First-principles data

Q: What does DFT-r2SCAN give for triclinic Gd8W7Mo5O48 in P1?
A: The volume is 22.9 Å³ per atom.

Task: estimate the perturbation theory (r²SCAN) result for Th3P4-type Th3As4 (temperature: 600, bands: hse06, carriers: holes, doping: 19).
Answer: electronic permittivity, as AMSET was given it 19.8

Q: What does G0W0 from r²SCAN (with r²SCAN's spin-orbit coupling added) give for BaCaIn4As2P2 in P-3m1?
A: The theoretical least direct gap by G0W0 with spin-orbit coupling is 0.74 eV and the theoretical excess of the least direct gap over the band gap by G0W0 with spin-orbit coupling is 0.00 eV.

Task: estimate the r²SCAN+rVV10 result for AlTa2O6 in P42/mnm.
Answer: largest atomic moment 0.18 μB, magnetisation 0.00 T and lead of parallel spins over the best other order -11 meV per magnetic atom

Task: estimate the DFT-r2SCAN result for tetragonal Be2GeSiP4 in I-4.
Answer: density 2.95 g/cm³, energy above competing phases 0 meV/atom and cohesive energy 4.11 eV/atom

Q: What does DFT-PBEsol give for the (001) surface of La2Nb12W3O37 in C2/m?
A: The surface energy is 0.66 J/m².

Task: estimate the r²SCAN with the coupling to phonons result for cubic Y6Al2C in Fm-3m (spin-orbit: if heavy).
Answer: Sommerfeld coefficient γ in r2SCAN, with any correction for spin-orbit coupling 25.23 mJ/(mol K²)

Q: What does DFT-HSE06 give for MgBeMn2Al4Mo3O16 in P3m1 (temperature: 300)?
A: The share of the heat-carrying phonons' scattering that is by four-phonon collisions at 300 K by the Boltzmann equation in HSE06 is 3.0 % and the free path beyond which half of the heat is carried at 300 K by the Boltzmann equation in HSE06 is 108.7 nm.

Task: estimate the Boltzmann equation in r²SCAN result for monoclinic Pb3BiNiNb3O13 in Cc (temperature: 300).
Answer: mean width of the phonons, as a share of their frequency, in r2SCAN at 300 K 7.5 % and share of the lattice thermal conductivity that is tunnelling between modes in r2SCAN at 300 K 79 %

Q: What does DFT-r2SCAN give for CaMg2 in Fd-3m?
A: The density is 1.74 g/cm³, the energy above competing phases is -51 meV/atom, the cohesive energy is 1.97 eV/atom and the states at Fermi level is 0.59 per eV per atom.

Task: estimate the r²SCAN, of the electrons alone, at long wavelengths result for orthorhombic TiGe2O6 in Pnnm.
Answer: birefringence 0.193 and refractive index 2.222

Q: What does r²SCANh give for trigonal CuTcO4 in P3121?
A: The formation energy is -1.22 eV per atom.

Task: estimate the DFT-HSE06 result for tetragonal ordered Mg0.8Cd0.2Sb2 in I41.
Answer: theoretical band gap 1.37 eV

Q: What does r²SCAN+U give for manganese metasilicate clinopyroxene?
A: The lowest optical vibration at Γ is 64 cm⁻¹.

Task: estimate the DFT (LDA) result for cubic YCuZn12 in Fm-3c.
Answer: volume 14.2 Å³ per atom

Q: What does DFT-r2SCAN give for monoclinic GdLuO3 in C2?
A: The formation energy is -3.78 eV per atom.

Task: estimate the DFT-r2SCAN result for trigonal Os11IrSi12 in P3.
Answer: density 13.44 g/cm³, energy above competing phases 35 meV/atom, cohesive energy 6.72 eV/atom and states at Fermi level 0.29 per eV per atom

Task: estimate the DFT-r2SCAN result for cubic MgTi3N in Pm-3m.
Answer: bulk modulus 149 GPa

Q: What does r²SCAN+U give for triclinic CuPtF4 in P-1?
A: The volume is 12.5 Å³ per atom.

Task: estimate the r²SCAN+rVV10 result for NaY6Bi2MgTe6 in P3m1.
Answer: density 5.99 g/cm³, cohesive energy 4.46 eV/atom and states at Fermi level 0.33 per eV per atom

Q: What does DFT-r2SCAN give for trigonal Sr6Y2ZrN6 in P-31m?
A: The bulk modulus is 60 GPa.

Q: What does DFT-r2SCAN give for Heusler Rh2MnSn in Fm-3m (remark: the magnetic order is undecided)?
A: The magnetic moment is 0.00 μB per atom.
As measured, it has a saturation moment per atom of 0.775 μB (Heusler, 5 K).

Q: What does r²SCAN, for the best-conducting or the mean polarisation give for trigonal Hf3TaV3C3Cl8 in P3m1 (wavelength: 555, thickness: 200) (remark: above a zero of ε1 at 1.52 eV that is too damped to count)?
A: The energy of the lowest plasmon for the best-conducting or the mean polarisation is 21.68 eV.

Task: estimate the DFT-PBEsol result for tetragonal BaHgS2 in I4/mcm.
Answer: formation energy -1.14 eV per atom

Q: What does r²SCAN+rVV10 give for monoclinic CuTeSeI in P21/c (temperature: 300)?
A: The lattice thermal conductivity in its best direction at 300 K by the Boltzmann equation in r2SCAN is 1.36 W/(m K), the mean lattice thermal conductivity with one isotope of each element at 300 K by the Boltzmann equation in r2SCAN is 0.81 W/(m K), the share of the heat-carrying phonons' scattering that is by four-phonon collisions at 300 K by the Boltzmann equation in r2SCAN is 12.8 %, the free path beyond which half of the heat is carried at 300 K by the Boltzmann equation in r2SCAN is 17.9 nm, the lattice thermal conductivity along a at 300 K by the Boltzmann equation in r2SCAN is 1.36 W/(m K) and the lattice thermal conductivity along b at 300 K by the Boltzmann equation in r2SCAN is 0.77 W/(m K).

Q: What does DFT-PBEsol give for orthorhombic HfTaWSn in Cmcm?
A: The formation energy is -0.16 eV per atom.

Q: What does DFT-r2SCAN give for behierite (tantalum borate)?
A: The volume is 8.8 Å³ per atom.
Experiment gives it a volume of 8.82 Å³/atom (diffraction).

Q: What does a learned potential, quasi-harmonic to first order, on a structure that the potential relaxed and DFT didn't give for rhombohedral beryllium silicate (Be2SiO4) in R-3?
A: The mean linear thermal expansion at 300 K by a learned potential is 2.8 10⁻⁶/K, the mean linear thermal expansion from 300 to 1000 K by a learned potential is 5.3 10⁻⁶/K, the mean Grüneisen parameter at 300 K by a learned potential is 0.62, the thermal pressure coefficient at 300 K by a learned potential is 1.58 MPa/K, the thermal expansion along a at 300 K by a learned potential is 2.5 10⁻⁶/K and the thermal expansion along b at 300 K by a learned potential is 2.5 10⁻⁶/K.
When it is measured, the linear thermal expansion coefficient is 6.4 10⁻⁶/K (phenacite), the Grüneisen parameter is 1.02 (phenacite, high-temperature limit, thermal expansion) and the linear thermal expansion coefficient is 5.2 10⁻⁶/K (phenakite, in the basal plane, mean up to 690 C).

Q: What does r²SCANh give for monoclinic In2TiMoO8 in P2?
A: The theoretical least direct gap is 3.50 eV and the density is 6.02 g/cm³.

Task: estimate the r²SCAN, harmonic result for A-type scandium oxide.
Answer: lowest optical phonon at Γ (negative if imaginary) by r2SCAN 189 cm⁻¹, highest phonon at Γ without the LO shift by r2SCAN 561 cm⁻¹, lowest phonon among the waves that double the cell (negative if imaginary) by r2SCAN 66 cm⁻¹, most imaginary phonon (negative, or 0 if there is none) by r2SCAN 0 cm⁻¹, top of the phonon spectrum by r2SCAN 755 cm⁻¹ and mean phonon frequency by r2SCAN 363 cm⁻¹
When Sc2O3 (Ia-3) is measured, the highest zone-centre phonon is 669 cm⁻¹ (powder, Raman).

Task: estimate the Meep, on PBEsol result for W4FeB4 in C2/m (gap: HSE06).
Answer: mask's difference in best focus between two pitches 5.4 nm and contrast of the mask's dense lines 94.5 %

Task: estimate the DFT-r2SCAN result for the (01-15) facet of rhombohedral SrIn2SnO6 in R3 (remark: may be polar).
Answer: surface energy 1.40 J/m²